Relaxed structures from a DFT study of HfS2 (P-3m1) with Re on 4.17% of the Hf sites (6.2×10²⁰ cm⁻³); bulk layered crystal, periodic array of neutral dopants, at the undoped r2SCAN+rVV10 lattice

They can include metastable forms, forms that only their symmetry keeps from distorting, and reference structures, such as a clean host or a free molecule. Many lattices were held, and may come from another functional.

A doped cell (23 Hf, 1 Re and 48 S atoms, net moment 3 μB), relaxed in r2SCAN+rVV10 on the undoped crystal's lattice:
72
Lattice="0 0 11.7602 0 12.5762 0 -10.8913 -6.2881 0" pbc="T T T"
Hf -9.092 -3.17 -0.001
Hf -5.445 -3.142 -0.001
Hf -7.26 0.002 -0.001
Hf -1.798 3.117 -0.001
S -7.27 -4.195 1.43
S -9.08 -1.058 1.425
S -5.433 -1.042 1.425
S -1.742 -1.003 1.418
S -0.001 2.012 1.418
S -7.269 2.106 1.425
S -3.621 2.093 1.429
S -5.458 5.245 1.425
S -1.813 5.23 1.425
S -9.149 5.283 1.418
S -3.622 8.395 1.425
S 0 8.396 1.429
S -9.077 -5.241 4.446
S -7.261 -2.098 4.446
S -3.63 -2.097 4.444
S -9.077 1.046 4.446
S -5.446 1.047 4.445
S -1.816 1.047 4.446
S -7.262 4.191 4.444
S -3.631 4.191 4.445
S -0.001 4.19 4.443
S -5.446 7.335 4.446
S -1.815 7.335 4.445
S -0.001 10.479 4.446
Hf -9.077 -3.146 5.878
Hf -5.446 -3.145 5.878
Hf -7.262 -0.002 5.878
Hf -3.63 -0.001 5.878
Hf -0.001 -0.001 5.878
Hf -9.077 3.143 5.878
Hf -5.446 3.142 5.878
Hf -1.815 3.142 5.878
Hf -7.262 6.287 5.878
Hf -3.631 6.287 5.878
Hf -0.001 6.287 5.878
Hf -1.816 9.431 5.878
S -7.263 -4.194 7.313
S -9.077 -1.049 7.311
S -5.446 -1.049 7.311
S -1.816 -1.049 7.311
S -7.261 2.095 7.311
S -3.63 2.094 7.313
S -0.001 2.095 7.311
S -9.077 5.239 7.31
S -5.446 5.238 7.311
S -1.816 5.239 7.311
S -3.631 8.383 7.311
S -0.001 8.384 7.313
S -9.15 -5.28 10.339
S -7.27 -2.103 10.333
S -3.621 -2.088 10.327
S -5.433 1.047 10.332
S -1.741 1.008 10.338
S -9.08 1.061 10.332
S -7.27 4.2 10.327
S -3.622 4.186 10.332
S 0 4.182 10.327
S -5.458 7.336 10.332
S -1.812 7.35 10.332
S 0 10.566 10.339
Hf -3.597 0.002 11.757
Re 0 0.001 11.759
Hf -5.445 3.147 11.759
Hf -9.092 3.174 11.757
Hf -7.296 6.29 11.758
Hf -3.631 6.291 11.758
Hf -0.002 6.289 11.758
Hf -1.798 9.464 11.759
